{"compound": "monoclinic PtHfS2Se2", "space_group": "No. 6", "method": "HSE06@PBE", "computed band gap [eV]": 1.16}
{"compound": "monoclinic KSbSe2", "space_group": "No. 13", "method": "PBE", "volume [Å³ per atom]": 34.6, "lab value": "KSbSe2 (P-1): volume = 30.48 Å³/atom (diffraction)"}